According to DFT (r2SCAN), a free-standing 2D crystal of 2H-WS2 (N = 3 layers) has an ionization energy of 5.40 eV. In experiments on WS2 (R3m), the ionisation energy is 5.74 eV (film, 1 layer).
At the DFT (r2SCAN) level, the wurtzite GaSb(11-20) surface (film thickness 6.4 Å) shows an ionization energy of 5.17 eV. Experimentally, GaSb (F-43m) has an ionisation energy of 4.76 eV.
At the PBEsol+U level, the F6 Ti1 Tl2(11-20) surface in P-3m1 (film thickness 8.8 Å) shows an ionization energy of 7.53 eV.
At the PBE0@PBE level, the Cd2 Se1 Te2 Zn1(010) surface in Imm2 (film thickness 6.5 Å) shows an ionization energy of 5.94 eV.
At the DFT-PBE level, the ferroelectric LiTaO3(11-20) surface (film thickness 7.7 Å) shows an ionization energy of 6.99 eV.
At the PBE0@PBE level, the Mg1 O3 Sn2(010) surface in P21/m (film thickness 4.0 Å) shows an ionization energy of 5.88 eV.
According to DFT (LDA), a sheet of α-SnO in P4/nmm (1 layer) has an ionization energy of 5.76 eV. When SnO (P4/nmm) is measured, the ionisation energy is 4.65 eV (film, p-type, measured in air, photoelectron spectroscopy in air).
At the DFT-PBEsol level, the Al1 In4 N2 Sb3(11-20) surface in R3m (film thickness 8.3 Å) shows an ionization energy of 4.48 eV.
According to DFT-PBE, the ordered Zr0.5Ti0.5O2(100) surface in Pmn21 (film thickness 3.9 Å) has an ionization energy of 7.55 eV.
At the DFT (LDA) level, the Si(110) surface (5.8 Å layer with hydrogen surface passivation) shows an ionization energy of 4.84 eV.
At the DFT-PBE level, the Cd2 S1 Se2 Zn1(010) surface in Cm (film thickness 4.2 Å) shows an ionization energy of 5.84 eV.
According to DFT-PBE, the ordered In0.8Al0.2P0.2As0.8(11-20) surface in R3m (film thickness 8.6 Å) has an ionization energy of 5.07 eV.